{"formula": "rhombohedral Al1 La3 O6", "sg": "R32, No. 155", "xc": "PBEsol", "remark": "doubtful", "hole conductivity effective mass (directional harmonic mean) [m0]": 2.442}
{"formula": "trigonal ordered Mg2Ge0.5Si0.5O4", "sg": "P3m1, No. 156", "xc": "LDA", "electron band mass [m0]": 0.42}
{"formula": "cubic Ag1 Li1 S1", "sg": "F-43m, No. 216", "xc": "GW (G₀W₀@PBE)", "theoretical band gap [eV]": 1.15}
{"formula": "orthorhombic ordered Hf0.25Zr0.75O2", "sg": "C222, No. 21", "xc": "SevenNet-l3i5 (machine-learned potential)", "volume [A^3/atom]": 14.7}
{"formula": "hexagonal Co1 Ge2 Mn2 Rh1", "sg": "P-6m2, No. 187", "xc": "PET-OMat-S (machine-learned potential)", "ΔHf [eV atom⁻¹]": -0.25}
{"formula": "MgF2", "sg": "Pa-3", "observed": "MgF2 (P42/mnm): formation enthalpy = -1124 kJ/mol (298 K, fluorine bomb calorimetry)", "xc": "r2SCAN", "remark": "doubtful: it includes the strain energy of another functional's geometry", "ΔHf [eV atom⁻¹]": -3.76}
{"formula": "monoclinic Cu2 In1 La1 O4", "sg": "C2/m, No. 12", "case": "-1% isotropic strain within the (001) plane", "xc": "PBE", "longest In–neighbour distance in the first coordination sphere [Å]": 2.273, "out-of-plane strain normal to (001) [%]": 1.206}
{"formula": "rock-salt BP", "observed": "BP (F-43m): volume = 11.68 Å³/atom (diffraction)", "xc": "PBEsol", "volume [A^3/atom]": 9.9}
{"formula": "Zn2CdGa2GeO8", "sg": "Cm", "case": "-1% uniaxial strain along [010]", "xc": "PET-MAD-S 1.6 (machine-learned potential)", "strain energy [meV/atom]": 0.615, "uniaxial stress σ (positive in tension) [GPa]": -1.738}
{"formula": "rhombohedral ordered K0.5Li0.5TaO3", "sg": "R32, No. 155", "xc": "PBE", "hole conductivity effective mass (directional harmonic mean) [m0]": 2.132}
{"formula": "AgTlI2", "sg": "I4/mcm", "case": "+0.5% biaxial strain in the (001) plane", "xc": "SevenNet-0 (machine-learned potential)", "remark": "without LO-TO splitting", "highest Γ-point phonon frequency [cm^-1]": 105}
{"formula": "trigonal Al2 Ga1 In3 Sb6", "sg": "P3m1, No. 156", "xc": "PBE", "theoretical band gap [eV]": 0.00}
{"formula": "tetragonal O3 Y2", "sg": "P4_2/nnm, No. 134", "observed": "O3 Y2 (cubic, Ia-3): formation enthalpy = -455.4 kcal/mol, or -3.95 eV/atom (298 K)", "xc": "PBE", "remark": "doubtful: it includes the strain energy of another functional's geometry", "ΔHf [eV atom⁻¹]": -3.13}
{"formula": "trigonal Mg2 S1 Te2 Zn1", "sg": "P3m1, No. 156", "xc": "LDA", "theoretical band gap [eV]": 0.35}
{"formula": "trigonal ordered AlTe0.25Se0.25S0.5", "sg": "P3m1, No. 156", "xc": "LDA", "hole conductivity effective mass (directional harmonic mean) [m0]": 0.296}
{"formula": "Pt2 S2 Se4 Ti1", "case": "sheet, uniaxial strain of -1% parallel to the shortest primitive vector", "xc": "PBE", "remark": "doubtful", "E_vac − E_VBM [eV]": 5.45}